Simulation summary

formula & space group & system & theory & remark & result & experiment \\
\hline
barium mercury arsenide BaHg$_2$As$_2$ & No. 139 & - & GGA-PBEsol & - & volume 25.4 Å³/atom & - \\
BaCaHfTiO6 & I-4 & at 5 GPa & LDA & - & lattice constant a 5.497 Å; lattice constant c 7.989 Å; density 6.874 g/cm³; mean distance to the nearest neighbour 2.070 Å; shortest distance from Ti to its first shell of neighbours 1.938 Å; longest distance from Ti to its first shell of neighbours 1.951 Å & - \\
TiTaAgCu2 & I4mm & - & rev-vdW-DF2 & - & volume 15.1 Å³/atom & - \\
cubic CsO$_4$Cl & No. 216 & - & GW (G0W0 from PBE) & - & theoretical band gap 8.53 eV & - \\
iridium oxide IrO$_2$ & No. 136 & -4.5% biaxial strain in the (001) plane & PET-OMAD-S (machine-learned potential) & - & energy relative to the unstrained cell 71.06 meV/atom; mean in-plane stress, positive in tension -25.99 GPa & - \\
beta-Y2Si2O7 & C2/m & - & PET-OMat-S (machine-learned potential) & - & volume 13.3 Å³/atom & volume 12.91 Å³/atom (100 K, diffraction) \\
BaAl4 & I4/mmm & at 8 GPa & revPBE & - & density of states within about 0.2 eV of the Fermi level 0.246 states/eV per atom & - \\
cesium sodium indium fluoride Cs$_2$NaInF$_6$ & No. 225 & - & PBE0 & - & theoretical smallest direct gap 8.650 eV & - \\
SnSi4C5 & R3m & +1.5% biaxial strain in the (10-10) plane & GGA-PBEsol & - & mean electron mass 0.37 m_e & - \\
vanadium telluride VTe$_2$ & - & 2D sheet, on the lattice of CrTe2 & PW91 & - & density of states within about 0.4 eV of the Fermi level 0.797 states/eV per atom; largest spin moment on one atom 1.053 μB & - \\
FeCo$_2$Pt intermetallic & No. 25 & +0.8% uniaxial strain along [010] & GGA-PBEsol & - & density of states within about 0.2 eV of the Fermi level 0.921 states/eV per atom; spin polarisation near the Fermi level -57.53 %; largest spin moment on one atom 2.706 μB; energy relative to the unstrained cell 0.785 meV/atom; uniaxial stress, positive in tension 2.684 GPa & - \\
Fe$_7$Co intermetallic & No. 12 & +3% uniaxial strain along [001] & GGA-PBE & - & lattice constant a 4.901 Å; lattice constant b 15.96 Å; lattice constant c 2.536 Å; density 8.022 g/cm³; mean distance to the nearest neighbour 2.446 Å; shortest distance from Co to its first shell of neighbours 2.446 Å & - \\
InGaAl2Sb4 & Cm & +1% uniaxial strain along [001], other dimensions held & PBE+D3 & - & theoretical smallest direct gap 0.383 eV & - \\
Pt$_2$BC$_2$ & No. 139 & - & SevenNet-l3i5 (machine-learned potential) & - & bulk modulus 258 GPa & - \\
ordered KNaSi$_{0.25}$Ge$_{0.75}$As$_2$ & No. 5 & -3.6% biaxial strain in the (001) plane & GGA-PBE & doubtful & hole mass (harmonic mean over directions) 1.150 m_e & - \\
hafnium zirconium titanium nitride HfZrTiN$_3$ & No. 156 & +0.8% uniaxial strain along [11-20] & GGA-PBEsol & - & density of states within about 0.2 eV of the Fermi level 0.342 states/eV per atom; energy relative to the unstrained cell 0.761 meV/atom; uniaxial stress, positive in tension 3.031 GPa & - \\